Computed values

Q: What does DFT (LDA) give for neutral interstitial vanadium in Ti<sub>6</sub>VMoC<sub>4</sub> (R3m) (24 atoms per supercell, pure elements as reference) (remark: doubtful: it includes the strain energy of another functional's geometry)?
A: The formation energy is 3.05 eV.

Q: What does DFT-r2SCAN give for the (100) surface of CoNiInSb (P21) (9.7 Å film)?
A: The work function is 4.49 eV.

Q: What does DFT-PBEsol give for S substituting for Br (SBr) in Ag<sub>3</sub>Br<sub>2</sub>Cl<sub>2</sub> (P-1) (1/10 substitution)?
A: The substitution energy is 1.32 eV.

Q: What does optPBE-vdW give for copper indium selenide (P-4m2)?
A: The calculated band gap is 0.00 eV.
Experiment gives CuInSe2 (chalcopyrite, I-42d) a band gap of 1.0 eV (direct).

Q: What does DFT-HSE06 give for the (11-20) surface of Mg3Ni2In2 (R-3m) (11.2 Å film)?
A: The work function is 4.19 eV.

Task: estimate the r2SCAN+D3(BJ) result for Sc<sub>6</sub>S<sub>5</sub>(110) (C2/m) (10.3 Å thin film).
Answer: density of states within about 0.2 eV of the Fermi level 0.624 states/eV per atom

Task: estimate the BEEF-vdW result for Hg substituting for Al (HgAl) in Pt<sub>2</sub>CuAl (P4/mmm) (1/8 substitution).
Answer: density of states within about 0.4 eV of the Fermi level 0.248 states/eV per atom

Task: estimate the vdW-DF3-opt2 result for corundum-type Ti2O3 (R-3c) (remark: doubtful: the average over energy may be far from the value at the Fermi level itself, and can even change the other way).
Answer: density of states within about 0.4 eV of the Fermi level 0.585 states/eV per atom

Task: estimate the DFT-r2SCAN result for a neutral Pt-on-As antisite (site 2 of 2) in CaPtAs (P-6m2) (36-atom cell, from the pure elements).
Answer: formation energy 1.71 eV

Task: estimate the MACE-MPA-0 (machine-learned potential) result for Nb<sub>12</sub>AlSi<sub>5</sub>C<sub>6</sub> (P-62m).
Answer: formation energy -0.57 eV per atom

Task: estimate the LDA+SOC result for the (100) surface of OsK2RbO4 (I-4m2, #119) (6.3 Å thick film).
Answer: ionization potential 3.24 eV

Task: estimate the DFT-r2SCAN result for Ba<sub>5</sub>SrPd<sub>4</sub>Cd<sub>4</sub> (C2/m).
Answer: calculated band gap 0.00 eV

Q: What does r2SCAN+D3(BJ) give for a neutral H interstitial in Rb2KNbO4 (I-42m) (32-atom cell, from the pure elements)?
A: The formation energy is 1.42 eV.

Q: What does HSEsol give for the (100) surface of SnPtO4 (Cmmm) (13.1 Å film)?
A: The calculated smallest direct gap is 1.285 eV.

Q: What does DFT (LDA) give for Ga substituting for Zn (GaZn) in zincblende zinc telluride (doped with 6.25% gallium)?
A: The calculated widest gap near the Fermi level is 0.834 eV and the calculated gap between filled and empty levels is 0.000 eV.
When undoped ZnTe (F-43m) is measured, the band gap is 2.39 eV (2 K).

Task: estimate the BEEF-vdW result for a (110) film of Sc2CuS (about 10 Å thick (on the ordered crystal's own axes), with Lu for the outermost Sc).
Answer: calculated band gap 0.00 eV

Task: estimate the HISS+SOC result for phosphorus(V) bromide(010) (Pbcm) (8.8 Å thin film) (remark: doubtful: it includes the strain energy of another functional's geometry).
Answer: surface energy 0.06 J/m²

Task: estimate the DFT-r2SCAN result for Ag4SiGeS6 (Cm).
Answer: volume 21.8 Å³ per atom

Task: estimate the DFT (LDA) result for F substituting for O (FO) (4-fold site) in Na<sub>4</sub>MoN<sub>2</sub>O<sub>2</sub> (P-1) (1/8 substitution).
Answer: calculated gap between filled and empty levels 0.198 eV

Task: estimate the DFT-HSE06 result for FeCo<sub>3</sub>Ga<sub>2</sub>(101) (P4/mmm) (8.1 Å thin film).
Answer: net magnetic moment 1.31 μB per atom

Task: estimate the DFT-PBEsol result for ScFe4As2 (P42/mnm).
Answer: formation energy -0.48 eV per atom

Task: estimate the r2SCAN+SOC result for ScAuIn (P63/mmc) (remark: doubtful: it includes the strain energy of another functional's geometry).
Answer: formation energy -0.72 eV per atom

Q: What does PBEsol+DMFT give for Ti<sub>2</sub>TaMoPt<sub>4</sub>Al<sub>8</sub> (Fmm2)?
A: The largest lasting moment of a d shell in the paramagnet is 0.359 μB, the largest instantaneous moment of a d shell is 1.798 μB and the mass enhancement of the quasiparticles is 1.113.

Task: estimate the DFT-HSE06 result for neutral Ta on the Si site (TaSi) (site 7 of 7) in TaSi<sub>7</sub>C<sub>8</sub> (Cm) (32 atoms per supercell, pure elements as reference) (remark: doubtful: it includes the strain energy of another functional's geometry).
Answer: formation energy 2.95 eV

Q: What does GW (G0W0@r2SCAN) give for S substituting for O (SO) (site 2 of 8) in silicon(IV) oxide (C2/m) (1/24 substitution)?
A: The calculated widest gap near the Fermi level is 7.928 eV and the calculated gap between filled and empty levels is 7.928 eV.
In experiments on undoped SiO2 (phase not stated), the band gap is 9.0 eV (indirect).

Task: estimate the optB86b-vdW result for neutral interstitial Pt (Pt<sub>i</sub>) in Ag<sub>3</sub>PtF<sub>7</sub> (Cm) (33 atoms per supercell, pure elements as reference) (remark: doubtful: it includes the strain energy of another functional's geometry).
Answer: formation energy 1.71 eV

Task: estimate the DFT-r2SCAN result for Ru substituting for Si in Si2N2O (Cmc21) (6.25% Ru) (remark: doubtful).
Answer: calculated widest gap near the Fermi level 1.922 eV

Q: What does AM05 give for Al<sub>4</sub>Zr<sub>2</sub>TiO<sub>12</sub> (R-3) (remark: doubtful: it includes the strain energy of another functional's geometry)?
A: The energy of mixing from Al4Ti3O12 and Al4Zr3O12 in the R-3 structure is 31.48 meV/atom.

Q: What does PET-OMAD-S (machine-learned potential) give for SrInSn<sub>4</sub> (Immm)?
A: The volume is 28.1 Å³ per atom.

Q: What does SG4 give for Cd<sub>2</sub>Hg<sub>2</sub>ZnSe<sub>5</sub> (I-4m2)?
A: The bulk modulus is 53 GPa.

Q: What does DFT-PBEsol give for MgZn7O8 (I-4m2)?
A: The reflectance at 589 nm is 14.46 %, the refractive index at 589 nm is 2.136, the extinction coefficient at 589 nm is 0.391, the refractive index at 193 nm is 2.034 and the extinction coefficient at 193 nm is 0.582.

Q: What does DFT-PBEsol give for a (001) slab of baryte (barium sulphate) (7.1 Å thin film)?
A: The ionization potential is 6.80 eV.